First-principles data

rigid-ion Morse (force field) gives ScZnAlO4 (scandium zinc aluminum oxide) [R3m, No. 160] (under biaxial strain of +2% in the (0001) plane, other dimensions fixed) a lowest zone-center optical phonon frequency (negative if imaginary) of 131.9 1/cm. r²SCAN predicts that YSc4AlN6 (yttrium scandium aluminum nitride) [Cm, No. 8] has a theoretical density of 4.544 g/cm3, an average distance from each atom to its closest neighbor of 2.172 Å, an a-axis length of 13.90 Å, a cell length b of 3.204 Å, a lattice constant c of 6.402 Å and a conventional unit-cell parameter β of 103.2 °. PET-MAD-S 1.6+D3(BJ) (machine-learned potential) predicts that Mg2Cd2HgS5 [R3m] (-1.5% uniaxial strain along [0001]) has an atomic volume of 23.9 Å³ per atom. GGA-PBEsol predicts that the Ba-Zr-Pt compound BaZrPt4 [F-43m, No. 216] has a ΔH_f of -0.54 eV atom⁻¹. r²SCAN gives GeBi2Te4 [I-4m2, No. 119] an atomic volume of 33.6 Å³ per atom. In the lab, GeBi2Te4 (R-3m) shows a volume of 29.61 Å³/atom (diffraction). Stillinger-Weber (force field) predicts that Cd5S2SeTe2 [I-4m2, No. 119] (-2.4% axial strain in the [001] direction) has an energy difference ΔE with respect to the unstrained lattice of 3.031 meV/atom and an axial stress under uniaxial loading (tensile positive) of -1.385 GPa. MS2 gives a sheet of ScBi2SbTe6 a m_e* of 0.23 m_0. r2SCAN+D3(BJ) predicts that CuBiSeCl2 [Cmcm] (+2.4% biaxial strain in the (001) plane, other dimensions held) has an average distance from each atom to its closest neighbor of 2.608 Å, a d_min(Cl–first shell) of 2.790 Å and a longest center-to-vertex distance in the Cl coordination polyhedron of 2.919 Å. PET-OMAD-S (machine-learned potential) gives Sn5SiGe6 [P31m, No. 157] an atomic volume of 27.1 Å³ per atom. GGA-PBE predicts that LaLuS3 (lanthanum lutetium sulfide) [P3m1, No. 156] (remark: without LO-TO splitting) has a highest optical phonon frequency at Γ of 278 1/cm. r²SCAN predicts that B3N2P [Imm2, No. 44] (-0.8% axial strain in the [100] direction) (remark: doubtful) has a hole effective mass (harmonic mean over directions) of 0.349 m_0. GGA-PBEsol gives the Lu-Hf-Zr compound LuHf2Zr [Pmm2, No. 25] an atomic volume of 22.9 Å³ per atom. GGA-PBEsol predicts that SiGeN2O [P21, No. 4] has a m_e* of 0.42 m_0. rSCAN gives 4H-SiC [P63mc] (+2.4% biaxial strain in the (0001) plane, other dimensions held) a computed band gap of 2.47 eV. In the lab, unstrained SiC (4H, P63mc) shows a band gap of 3.26 eV (below 5 K). LDA predicts that Y3Ni13B2 (yttrium nickel boride) [P6/mmm, No. 191] has a computed band gap of 0.00 eV. PBE+D3(BJ) predicts that W3TaSe5Te3 [Pm, No. 6] (-1.5% axial strain in the [100] direction) has an energy difference ΔE with respect to the unstrained lattice of 2.553 meV/atom and an axial stress under uniaxial loading (tensile positive) of -2.444 GPa.